DFT results

Formula; Symmetry; Method; Average volume per atom [A^3/atom]; experiment
RbTlTe₂; I4/mcm; r²SCAN+rVV10; 36; -
CsI; Fm-3m; HSE06; 60; CsI (Pm-3m): volume = 47.62 Å³/atom (diffraction)